First-principles data

## BeCOSi (space group Pmm2)
PBEsol results
volumetric mass density: 3.026 g/cm^3
mean nearest-neighbor separation: 1.777 angstrom

## K2MgNiF6 (space group Fm-3m), at 5 GPa
B3LYP results
net magnetic moment μ: 0.20 μB/atom

## Ba2AlTaO6 (space group Fm-3m), started as R-3
MACE-MPA-0 (machine-learned potential) results
bulk elastic modulus: 160 GPa

## Sr3SnTiO7 (space group I4mm)
PBEsol results
hole effective mass (harmonic mean over directions): 1.394 m0

## ordered Cd0.2Zn0.8Se (space group I-4m2), ε_biax = +2.4% in the (001) plane, all other strains zero
LDA results
calculated lowest direct band-gap energy E_dir: 0.808 eV
measured: Cd0.2Zn0.8Se (alloy, zincblende, F-43m): band gap 2.37 eV (film, 300 K, spectroscopic ellipsometry)

## ordered Ga0.5Al0.5Sb0.25As0.75 (space group Fmm2)
GW (G0W0 from PBEsol) results
calculated bandgap energy: 1.16 eV

## ordered Ge0.9375Si0.0625 (space group Pm), -4.5% strain along [010], no Poisson relaxation
PBEsol results
mean nearest-neighbor separation: 2.403 angstrom
minimum distance from Si to its nearest neighbors: 2.379 angstrom
largest Si–ligand distance in the first coordination shell: 2.407 angstrom

## Ba2CuS3 (space group P-6)
PBE results
net magnetic moment μ: 0.16 μB/atom

## AlIn5P6 (space group Pm)
HSE06@PBE results
calculated lowest direct band-gap energy E_dir: 1.443 eV

## O7ScSi2Y (space group C2)
PBEsol results
atomic volume: 12.1 Å³/atom

## spinel CdIn2O4, +1.5% [110] uniaxial strain
PBE0@PBE results
calculated bandgap energy: 2.94 eV

## ordered Ge0.25Si0.75O2 (space group P-4)
LDA results
calculated lowest direct band-gap energy E_dir: 5.362 eV

## Hf2CN (space group P4/mmm), -2.4% biaxial strain in the (001) plane
PBEsol results
lowest zone-center optical phonon frequency (negative if imaginary): 163.0 cm⁻¹

## CuLaOS (space group P4/nmm)
PBE results
lowest zone-center optical phonon frequency (negative if imaginary): 61.06 cm⁻¹
average high-frequency dielectric constant: 7.366
directionally averaged long-wavelength refractive index: 2.714

## ordered In0.6Al0.4Sb (space group I-4m2)
PBEsol results
remark: doubtful: the gap is so narrow that the bands may be inverted
hole effective mass (harmonic mean over directions): 0.053 m0

## AlN (space group Fm-3m)
CHGNet 0.3.0 (machine-learned potential) results
G_Hill: 135.7 GPa
Young's modulus (Voigt–Reuss–Hill average): 336.6 GPa
C11: 309.5 GPa
C12: 168.8 GPa
C44: 210.3 GPa
Hill-averaged Poisson ratio: 0.240
measured: AlN (P63mc): shear modulus 137 GPa (ceramic, 298 K, hot-pressed), Poisson's ratio 0.238 (ceramic); AlN (phase not stated): Young's modulus 320 GPa (298 K, sintered engineering ceramic, bending)

## CSZr2 MAX phase (space group P63/mmc), +2.4% equibiaxial strain in (11-20)
r2SCAN results
DOS near EF (about ±0.2 eV): 0.201 states/eV per atom
E_strained − E_unstrained: 19.62 meV/atom
average in-plane stress (tensile positive): 8.187 GPa

## BiSb3SeTe5 (space group Cm), -3% equibiaxial strain in (100)
PBE+D3(BJ) results
E_strained − E_unstrained: 13.19 meV/atom
average in-plane stress (tensile positive): -2.288 GPa

## CN4Nb4Ta (space group P3m1), [11-20]–[0001] shear strain: +4.5%
PBE results
mean nearest-neighbor separation: 2.189 angstrom
minimum distance from Ta to its nearest neighbors: 2.181 angstrom
largest Ta–ligand distance in the first coordination shell: 2.280 angstrom

## F4NaSc (space group P-6), -1% equibiaxial strain in (11-20)
LDA results
remark: doubtful
hole effective mass (harmonic mean over directions): 5.650 m0

## zircon-type O4PSc (space group I41/amd), ε_biax = +1% in the (001) plane, all other strains zero
rSCAN results
hole effective mass (harmonic mean over directions): 2.464 m0

## ScInN2 (space group Fd-3m)
SevenNet-l3i5+D3(BJ) (machine-learned potential) results
transverse wave speed cT in a polycrystalline solid: 3.679 km s⁻¹
θD^el: 533.2 K

## Ni3Sn4 (space group C2/m), at a pressure of 6 GPa
PBE results
largest Ni–ligand distance in the first coordination shell: 2.725 angstrom
change in cell volume: -5.229 %

## AlAs6GaIn4 (space group Cm)
r²SCANh results
calculated bandgap energy: 0.91 eV

## Mo3ReS8 (space group Imm2)
rSCAN results
calculated bandgap energy: 0.00 eV

## AgInTe2 (space group R-3m)
PBE results
DOS near EF (about ±0.2 eV): 0.527 states/eV per atom
Fermi-surface average of vF: 6.309 10⁵ m/s

## BiCl6Cs2Li (space group P4/mmm)
PBE+D3(BJ) results
calculated bandgap energy: 1.35 eV

## Bi2GeSeTe3 (space group Imm2)
PBEsol results
volumetric mass density: 7.122 g/cm^3
mean nearest-neighbor separation: 2.835 angstrom
unit-cell parameter a: 6.002 angstrom
b-axis lattice constant: 6.089 angstrom
c-axis lattice parameter: 12.15 angstrom
mean bond length between the Bi site and its 6 nearest neighbours: 3.059 angstrom

## AgNbRu2 (space group Fm-3m)
SevenNet-l3i5 (machine-learned potential) results
bulk elastic modulus: 215 GPa

## Au7Bi3In3Sn2 (space group P3m1)
PBE results
E_form: -0.06 eV atom⁻¹

## Hg2Sb2Te5 (space group P3m1), P3m1 order with 29% unlike pairs
PBE+D3(BJ) results
DOS near EF (about ±0.4 eV): 0.405 states/eV per atom

## SSe2Zn3 (space group Cmc21), -3% equibiaxial strain in (100)
HSE06@PBE results
calculated bandgap energy: 2.77 eV